Formula  Symmetry  Theory  Atomic volume [A^3/atom]  measured
monoclinic Bi<sub>2</sub>TeSe<sub>2</sub>  Cm  SCAN+rVV10  31.2  Bi2TeSe2 (R-3m): volume = 29.43 Å³/atom (diffraction)
cubic Al<sub>2</sub>Pd  Fm-3m  DFT-PBEsol  17.0  -
orthorhombic ordered Cs<sub>0.75</sub>Na<sub>0.25</sub>Te  Immm  PET-MAD-S 1.6 (machine-learned potential)  49.7  -
triclinic Ga<sub>2</sub>TeSe<sub>2</sub>  P1  DFT-PBEsol  26.6  Ga2TeSe2 (I41md): volume = 28.26 Å³/atom (diffraction)
Rh3In  I4/mmm  PET-OMat-S (machine-learned potential)  15.5  -
rhombohedral Co<sub>2</sub>Ir<sub>2</sub>Ru  R-3m  SevenNet-0 (machine-learned potential)  13.2  -
orthorhombic Al<sub>3</sub>AgTi<sub>2</sub>  Cmmm  DFT (LDA)  15.3  -
orthorhombic WMo<sub>2</sub>TaSe<sub>8</sub>  Pmm2  GFN1-xTB (tight binding)  19.1  -